Calculated properties

lithium iodide (LiI) (space group Fm-3m)
functional: RPBE
remark: without LO-TO splitting
maximum zone-center phonon frequency (no LO-TO splitting): 79 cm^-1
measured: LiI (Fm-3m): highest zone-centre phonon = 144 cm⁻¹ (film, far-infrared transmission)